Computed values

r²SCAN predicts that Ge2 Sb2 Te5 (space group Cm, no. 8) has a volume of 31.8 Å³ per atom.
GGA-PBEsol predicts that the Mg-La-Tl compound MgLaTl (space group P-62m, no. 189) (remark: doubtful) has an electronic density of states near the Fermi level (within about 0.2 eV) of 0.263 states/eV per atom.
GGA-PBEsol predicts that Al2 As1 P1 (space group R3m, no. 160) ((0001) biaxial strain, ε = +3%) (remark: without LO-TO splitting) has a top zone-centre optical mode of 408 1/cm.
GGA-PBEsol predicts that a 2D form of bismuth indium bromide BiInBr6 has a frequency of the lowest Γ-point optical mode (negative values denote imaginary frequencies) of 28.58 1/cm.
GGA-PBE gives the lead zirconium titanium oxide Pb2ZrTiO6 (space group P4mm, no. 99) ((100) biaxial strain, ε = -3.6%) (remark: doubtful) a cell length c of 8.590 angstrom.
MACE-MPA-0+D3(BJ) (machine-learned potential) gives the titanium chloride TiCl4 (space group P2/c, no. 13) a volume of 26.1 Å³ per atom. Experimentally, TiCl4 (P21/c) has a volume of 29.62 Å³/atom (150 K, diffraction).
PBEsol+D3(BJ) gives the magnesium zinc oxide MgZnO2 (space group R3m, no. 160) a volume of 11.6 Å³ per atom.
MACE-MPA-0 (machine-learned potential) gives O4 Si1 Ti1 (space group P2_1, no. 4) an incompressibility of 13 GPa.
r²SCAN gives the tungsten rhenium telluride WReTe4 (space group P2_1/m, no. 11) an electronic density of states near the Fermi level (within about 0.4 eV) of 0.392 states/eV per atom.
TPSS predicts that the tantalum vanadium nitride TaVN2 (space group P-6, no. 174) (remark: doubtful: it includes the strain energy of another functional's geometry) has an enthalpy of formation of -1.06 eV atom⁻¹.
PBE+rVV10L gives Ga4 Se3 Te1 (space group P3m1, no. 156) (remark: doubtful: it includes the strain energy of another functional's geometry) an enthalpy of formation of -0.48 eV atom⁻¹.
GGA-PBEsol predicts that HfRuP (space group P-62m) (-2% biaxial strain in the (11-20) plane) has an a-axis length of 6.304 angstrom, a cell length c of 3.669 angstrom, a ρ_calc of 12.03 g/cm3, a mean NN distance of 2.480 angstrom, a shortest Hf–neighbor distance in the first coordination shell of 2.625 angstrom and a distance from hafnium to the furthest atom in its first coordination sphere of 3.378 angstrom. In experiments on unstrained HfRuP (ordered Fe2P type, P-62m), a = 6.414, c = 3.753 Å.